{"compound": "In6AlP7", "space_group": "C2", "method": "r²SCANh", "computed largest spacing between adjacent energy levels near the Fermi level [eV]": 1.862, "computed occupied-unoccupied gap [eV]": 1.862}
{"compound": "Li2YO6I", "space_group": "R-3", "system": "Te substituting for I, 1 in 4", "method": "mBEEF", "computed largest spacing between adjacent energy levels near the Fermi level [eV]": 3.333, "computed occupied-unoccupied gap [eV]": 0.000}
{"compound": "AgF2H", "space_group": "R-3m", "system": "neutral V_Ag defect, calculated in a cell of 32 atoms", "method": "DFT (PBEsol)", "computed largest spacing between adjacent energy levels near the Fermi level [eV]": 1.609, "computed occupied-unoccupied gap [eV]": 0.000}
{"compound": "Al6Ge5", "space_group": "R-3c", "system": "Si_Al defect, 1/24 substitution", "method": "HSE06 hybrid DFT", "computed largest spacing between adjacent energy levels near the Fermi level [eV]": 0.584, "computed occupied-unoccupied gap [eV]": 0.000}
{"compound": "SrI4", "space_group": "P-1", "system": "neutral V_Sr defect, calculated in a cell of 30 atoms", "method": "HSE06 hybrid DFT", "computed largest spacing between adjacent energy levels near the Fermi level [eV]": 1.853, "computed occupied-unoccupied gap [eV]": 0.211}
{"compound": "Y2Sc2GaN5", "space_group": "R3m", "system": "C_N defect (next to 3 Ga and 3 Y), 1/15 substitution", "method": "HSE06 hybrid DFT", "computed largest spacing between adjacent energy levels near the Fermi level [eV]": 0.935, "computed occupied-unoccupied gap [eV]": 0.935, "net μ_spin per cell [μB]": 1, "maximum site-projected spin moment [μB]": 0.475}
{"compound": "Cu3Ga3Se2Te4", "space_group": "C2", "method": "revPBE0", "computed largest spacing between adjacent energy levels near the Fermi level [eV]": 1.940, "computed occupied-unoccupied gap [eV]": 1.940}
{"compound": "LiFeO3", "space_group": "P1", "method": "HISS", "remark": "not the ground state", "computed largest spacing between adjacent energy levels near the Fermi level [eV]": 2.899, "computed occupied-unoccupied gap [eV]": 2.899, "maximum site-projected spin moment [μB]": 2.781}
{"compound": "Ga2B3N5", "space_group": "Cm", "system": "Al substituting for Ga (site 1 of 2), 1 in 6", "method": "CAM-B3LYP", "computed largest spacing between adjacent energy levels near the Fermi level [eV]": 7.508, "computed occupied-unoccupied gap [eV]": 7.508}
{"compound": "rhombohedral potassium metaniobate", "space_group": "R3m", "system": "Sc_K defect, 1/7 substitution", "method": "HSE06 hybrid DFT", "computed largest spacing between adjacent energy levels near the Fermi level [eV]": 3.196, "computed occupied-unoccupied gap [eV]": 0.000}
{"compound": "Ba2LaTaO6", "space_group": "R-3", "system": "Mn_Ta defect, 1/4 substitution", "method": "r²SCAN+rVV10", "remark": "doubtful: the moment doesn't fit the electron count, so bands are partly filled on this k-mesh", "computed largest spacing between adjacent energy levels near the Fermi level [eV]": 3.181, "computed occupied-unoccupied gap [eV]": 0.000}
{"compound": "Cs3RbS2", "space_group": "P-4m2", "system": "Se substituting for S, 1 in 16", "method": "HSE06 hybrid DFT", "computed largest spacing between adjacent energy levels near the Fermi level [eV]": 2.756, "computed occupied-unoccupied gap [eV]": 2.756}
{"compound": "cubic zinc monosulfide", "system": "Te_Zn defect, 1/16 substitution", "method": "DD-RSH-CAM", "computed largest spacing between adjacent energy levels near the Fermi level [eV]": 2.722, "computed occupied-unoccupied gap [eV]": 2.722, "experiment": "undoped ZnS (β, F-43m): band gap 3.6 eV (0 K)"}
{"compound": "Na3MoCl6 (sodium hexachloromolybdate(III))", "space_group": "P-31c", "system": "molybdenum-site vanadium, 1/4 substitution", "method": "r2SCAN meta-GGA", "remark": "doubtful: the run may have ended in a false, metastable or unconverged electronic or spin state", "computed largest spacing between adjacent energy levels near the Fermi level [eV]": 2.430, "computed occupied-unoccupied gap [eV]": 0.000}
{"compound": "Pb4S3Se", "space_group": "Fmm2", "system": "In_Pb defect (next to 5 S and 1 Se), 1/16 substitution", "method": "HSE06 hybrid DFT", "computed largest spacing between adjacent energy levels near the Fermi level [eV]": 0.296, "computed occupied-unoccupied gap [eV]": 0.000}
{"compound": "eulytite (bismuth orthosilicate)", "system": "Ti_Bi defect, 1/8 substitution", "method": "HSE06 hybrid DFT", "computed largest spacing between adjacent energy levels near the Fermi level [eV]": 3.228, "computed occupied-unoccupied gap [eV]": 3.228, "net μ_spin per cell [μB]": 1, "maximum site-projected spin moment [μB]": 0.729, "experiment": "undoped Bi4Si3O12 (I-43d): optical gap 4.35 eV (single crystal, transmission cut-off wavelength)"}
{"compound": "α-Ga2O3", "space_group": "R-3c", "system": "Cr substituting for Ga, 1 in 16", "method": "TASK", "computed largest spacing between adjacent energy levels near the Fermi level [eV]": 3.171, "computed occupied-unoccupied gap [eV]": 3.171, "experiment": "undoped Ga2O3 (α, corundum, R-3c): band gap 5.1 eV"}
{"compound": "Rb2AgCrCl6", "space_group": "Fm-3m", "system": "neutral V_Ag defect, calculated in a cell of 40 atoms", "method": "DD-r²SCANH", "computed largest spacing between adjacent energy levels near the Fermi level [eV]": 3.007, "computed occupied-unoccupied gap [eV]": 0.828, "net μ_spin per cell [μB]": 11, "maximum site-projected spin moment [μB]": 3.033}
{"compound": "CaH4SeO6", "space_group": "C2/c", "system": "S_O defect (next to 2 H and 1 Se), 1/12 substitution", "method": "TPSS", "computed largest spacing between adjacent energy levels near the Fermi level [eV]": 2.967, "computed occupied-unoccupied gap [eV]": 2.967}
{"compound": "InAlPAs", "space_group": "P-4m2", "system": "Cd_Al defect, 12.5% Cd doping", "method": "r2SCAN meta-GGA", "computed largest spacing between adjacent energy levels near the Fermi level [eV]": 1.373, "computed occupied-unoccupied gap [eV]": 0.000}
{"compound": "pyrite-type SiN2", "system": "Ag_Si defect, 1/16 substitution", "method": "HSE06 hybrid DFT", "computed largest spacing between adjacent energy levels near the Fermi level [eV]": 3.795, "computed occupied-unoccupied gap [eV]": 0.631, "net μ_spin per cell [μB]": 1, "maximum site-projected spin moment [μB]": 0.278}
{"compound": "Rb2Mn3S4", "space_group": "Ibam", "method": "r²SCAN+rVV10", "remark": "not the ground state", "computed largest spacing between adjacent energy levels near the Fermi level [eV]": 1.268, "computed occupied-unoccupied gap [eV]": 1.268}
{"compound": "BaGeP2", "space_group": "I-42d", "system": "neutral V_P defect, calculated in a cell of 32 atoms", "method": "HSE06 hybrid DFT", "computed largest spacing between adjacent energy levels near the Fermi level [eV]": 0.926, "computed occupied-unoccupied gap [eV]": 0.000}
{"compound": "SiO2 (silicon(IV) oxide)", "space_group": "Cmc2_1", "system": "F_O defect (site 2 of 5), 1/16 substitution", "method": "HSE06 hybrid DFT", "computed largest spacing between adjacent energy levels near the Fermi level [eV]": 5.418, "computed occupied-unoccupied gap [eV]": 0.959, "net μ_spin per cell [μB]": 1, "maximum site-projected spin moment [μB]": 0.079, "experiment": "undoped SiO2 (quartz, P3121): band gap 9.0 eV (approximate)"}
{"compound": "BaMgS2O8", "space_group": "R-3", "system": "neutral Ba vacancy, 48-atom cell", "method": "TM", "computed largest spacing between adjacent energy levels near the Fermi level [eV]": 6.170, "computed occupied-unoccupied gap [eV]": 0.000}
{"compound": "GeSb2Te4 (GST-124)", "space_group": "R3m", "system": "W_Sb defect (site 2 of 2), 1/8 substitution", "method": "MN15", "computed largest spacing between adjacent energy levels near the Fermi level [eV]": 1.499, "computed occupied-unoccupied gap [eV]": 1.499, "net μ_spin per cell [μB]": 3, "maximum site-projected spin moment [μB]": 2.239}
{"compound": "SnGe2Te3", "space_group": "Cm", "system": "neutral V_Te defect (site 4 of 6), calculated in a cell of 36 atoms", "method": "DD-RSH-CAM", "computed largest spacing between adjacent energy levels near the Fermi level [eV]": 0.413, "computed occupied-unoccupied gap [eV]": 0.413}
{"compound": "Rb2ZrCl4Br2", "space_group": "I4/m", "system": "Ta_Zr defect, 1/4 substitution", "method": "DFT-LDA", "computed largest spacing between adjacent energy levels near the Fermi level [eV]": 2.741, "computed occupied-unoccupied gap [eV]": 0.000, "experiment": "undoped Rb2ZrCl4Br2 (alloy, Fm-3m): optical gap 3.78 eV (optical band gap)"}
{"compound": "MgHgZn2S4", "space_group": "I-42m", "system": "Se_S defect, 1/16 substitution", "method": "DFT (PBEsol)", "computed largest spacing between adjacent energy levels near the Fermi level [eV]": 1.451, "computed occupied-unoccupied gap [eV]": 1.451}
{"compound": "wurtzite zinc telluride", "system": "Fe_Zn defect, 12.5% Fe doping", "method": "HSE06 hybrid DFT", "computed largest spacing between adjacent energy levels near the Fermi level [eV]": 1.824, "computed occupied-unoccupied gap [eV]": 1.824, "net μ_spin per cell [μB]": 4, "maximum site-projected spin moment [μB]": 3.532, "experiment": "ZnTe (P63mc): band gap 2.3 eV (nanostructure, micro-photoluminescence of single nanowires at room temperature)"}
{"compound": "InGa3Al2As6", "space_group": "Pm", "method": "optB88-vdW", "computed largest spacing between adjacent energy levels near the Fermi level [eV]": 0.360, "computed occupied-unoccupied gap [eV]": 0.360}
{"compound": "W2Mo2STe7", "space_group": "P3m1", "method": "HSE06 hybrid DFT", "computed largest spacing between adjacent energy levels near the Fermi level [eV]": 0.508, "computed occupied-unoccupied gap [eV]": 0.508}